* Hf3SnSe2S6, neutral Se vacancy in a sheet, 36-atom cell: HSE06 hybrid DFT ionisation energy 6.54 eV
* rhombohedral CdPbTe2 (space group R3m, rhombohedral), freestanding sheet, 2 monolayers: PBE+D3(BJ) (remark: doubtful) ionisation energy 5.07 eV
* rhombohedral MoSTe (space group R3m, rhombohedral), freestanding sheet, 1 ML: HSE06 hybrid DFT (remark: doubtful) ionisation energy 6.27 eV
* ZnCdO2 (space group P4/mmm), (110) surface, 6.8 Å film: r2SCAN+D4 ionisation energy 4.68 eV
* AlGa7Te2Se2S4, sheet: DFT (PBE) (remark: doubtful) ionisation energy 5.44 eV
* barium tin tetrafluoride, neutral Sn vacancy in a sheet, 24-atom host supercell: PBE+D3 (remark: doubtful) ionisation energy 5.96 eV
* (11-20) trigonal SnLi2N2 surface (space group P-3m1, trigonal), 6.5 Å thick film: r2SCAN meta-GGA ionisation energy 4.53 eV
* rutile TiO2 (space group P42/mnm), (110) surface, 13.0 Å film: r2SCAN meta-GGA ionisation energy 7.71 eV [expt.: ionisation energy 8 eV ((110) face)]
* (110) orthorhombic KCsTe3 surface (space group Cmc21, orthorhombic), 6.9 Å thick film: PBE+D3 ionisation energy 4.29 eV
* (100) orthorhombic Ga2InPAs2 surface (space group Imm2, orthorhombic), 4.1 Å thick film: DFT (PBEsol) ionisation energy 5.29 eV
* (100) orthorhombic ZnHgCdTe3 surface (space group Imm2, orthorhombic), 6.7 Å thick film: DFT-LDA ionisation energy 5.22 eV
* Sb2SeTe2 (space group R3m), sheet, 3 layers: HSE06@PBE (remark: doubtful) ionisation energy 4.27 eV
* Be3CdS3Se (space group R3m), (11-20) surface, 3.6 Å film: HSE03 ionisation energy 6.97 eV
* rhombohedral GeBi2Te4 (space group R3m, rhombohedral), freestanding sheet, 2 monolayers: r2SCAN meta-GGA (remark: doubtful) ionisation energy 5.41 eV
* Ge2SeS, sheet: DFT (PBE) ionisation energy 4.20 eV
* Cd2SSe (space group P63mc), (10-10) surface, 3.7 Å film: DFT (PBEsol) ionisation energy 5.63 eV